DFT results

compound  space group  case  method  remark  result  measured
NiAs-type niobium monosulfide  P6₃/mmc  -  PBEsol  -  volume 15 Å³/atom  volume 15.42 Å³/atom (diffraction)
GaAlNAs  P222₁  (010)-plane biaxial strain: -2%  r2SCAN  doubtful  phonon-limited resistivity at 300 K 66 μΩ cm  -
Lu₂Tl₂SSe₃  P3m1  -  PET-OMAD-S (machine-learned potential)  -  volume 26 Å³/atom  -
BaInP  P3m1  on the lattice of SrInP  HSE06  -  computed smallest direct gap 0.673 eV  -
Cs₃At₂IBr₃Cl₃  Cm  -  TASK  doubtful  hole mass (harmonic mean over directions) 1.568 m_e  -
Al₂GaAs₃  R3  -  HSE06  -  volume 23 Å³/atom  -
BaMgZrSe₄  P4/nbm  (001)-plane biaxial strain: +2.4%  PBEsol  -  lowest optical phonon at the zone centre (negative if imaginary) 35.00 cm⁻¹; mean electronic relative permittivity 5.226; long-wavelength refractive index (mean over directions) 2.286; birefringence (extraordinary less ordinary index) -0.077  -
Ga₂Al₅As₂Sb₅  R3m  -  r2SCAN  -  lattice constant a 4.260 Å; lattice constant c 73.13 Å; density 4.477 g/cm³; mean distance to the nearest neighbour 2.576 Å  -
CuAl₇  Cmmm  -  HISS  -  volume 16 Å³/atom  -
AlInGa₂S₄Se₂  P1  +0.8% uniaxial deformation along [010]  MACE-MPA-0 (machine-learned potential)  -  volume 25 Å³/atom  -
Na₂SrPbI₆  R3  -  MACE-MPA-0 (machine-learned potential)  -  lowest optical phonon at the zone centre (negative if imaginary) 31.69 cm⁻¹  -
SbPSSe₂  Cm  -  MS1  doubtful: it includes the strain energy of another functional's geometry  energy of formation 0.0 eV/atom  -
MgBiSbF12  P1  +3% biaxial strain in the (001) plane  PET-OMat-S+D3(BJ) (machine-learned potential)  -  volume 15 Å³/atom  -
aluminum arsenate  I4₁/amd  -  r2SCAN+D3(BJ)  -  mean electronic relative permittivity 3.466; long-wavelength refractive index (mean over directions) 1.862; birefringence (extraordinary less ordinary index) 0.171  AlAsO4 (trigonal, P3121): refractive index 1.596 (at 589.6 nm)
NiAs-type MgSe  P63/mmc  -  PBEsol on HSE06 bands + spin-orbit coupling  -  electron mobility at 300 K (mean over directions) 126.2 cm²/(V s); electron mobility at 300 K (in the basal plane) 115.4 cm²/(V s); electron mobility at 300 K (along c) 147.9 cm²/(V s); hole mobility at 300 K (mean over directions) 19.94 cm²/(V s); hole mobility at 300 K (in the basal plane) 24.68 cm²/(V s); hole mobility at 300 K (along c) 10.45 cm²/(V s)  -
Rh₂Cu₃  R3̄m  -  PBEsol  without LO-TO splitting  top optical phonon 364 cm-1  -
KLaIn₂I₅Cl  P1  -  PET-MAD-S 1.6 (machine-learned potential)  -  volume 46 Å³/atom  -
TaNi₂Al  Fm3̄m  -  PBEsol  -  energy of formation -0.5 eV/atom  -
calcium metaborate  Cccm  -  PBEsol  -  computed band gap 5.6 eV  -
Al2CO  R-3m  -  vdW-DF  -  elastic constant C13 62.46 GPa; elastic constant C33 373.2 GPa; elastic constant C44 100.1 GPa; Poisson's ratio (Hill average) 0.221; longitudinal speed of sound in a polycrystal 10.02 km/s; transverse speed of sound in a polycrystal 5.997 km/s  -
Ba₄O₃F₂  C2/m  -  PBEsol  doubtful: two programs disagree under PBEsol  mean electron mass 0.71 m_e  -
K₃RbF₈  Immm  -  r2SCAN+D3(BJ)-ATM  -  energy of formation -1.9 eV/atom  -
Hf₂TaV₃N₆  R32  -  SevenNet-l3i5 (machine-learned potential)  -  energy of formation -1.2 eV/atom  -
lanthanum ferrite  Imma  -  BEEF-vdW  -  density of states within about 0.2 eV of the Fermi level 0.556 states/eV per atom; spin polarisation near the Fermi level -49.83 %; largest spin moment on one atom 3.164 μB  LaFeO3 (Pnma): ordered moment 4 μB (for Fe, 290 K, neutron powder diffraction)
YRu2P2  I4/mmm  -  r2SCAN+rVV10  -  density of states within about 0.2 eV of the Fermi level 0.357 states/eV per atom  -
Mg₃PtGa₃Ge₂  P6̄2m  -  r2SCAN+rVV10  -  energy of formation -0.4 eV/atom  -
Zn₂SeTe  P3m1  -  MACE-MPA-0 (machine-learned potential)  without LO-TO splitting  top optical phonon 209 cm-1  -
CdHgBe₂Te₄  P3m1  -  evGW0@r2SCAN  -  computed smallest direct gap 1.528 eV  -
CZTS  I4̄  -  r2SCAN  -  lowest optical phonon at the zone centre (negative if imaginary) 77.14 cm⁻¹; mean lattice thermal conductivity at 300 K 9.485 W/(m K); lattice thermal conductivity across the c axis at 300 K 9.335 W/(m K); lattice thermal conductivity along the c axis at 300 K 9.785 W/(m K); mean lattice thermal conductivity at 300 K with a single isotope of each element 9.593 W/(m K)  thermal conductivity 4.72 W/(m K) (300 K), thermal conductivity 5.1 W/(m K) (single crystal, 295 K, 3-omega method)
Cd₃MgSe₂Te₂  P3m1  -  PBEsol  -  volume 31 Å³/atom  -
YNbS4  P2/c  -  r2SCAN  without LO-TO splitting  top optical phonon 429 cm-1  -
HfZr₂Al  I4/mmm  -  PBEsol  -  density of states within about 0.2 eV of the Fermi level 0.830 states/eV per atom; mean Fermi velocity 3.350 10⁵ m/s; shear modulus (Hill average) 54.87 GPa; Young's modulus (Hill average) 140.6 GPa; elastic constant C11 153.7 GPa; elastic constant C12 100.7 GPa  -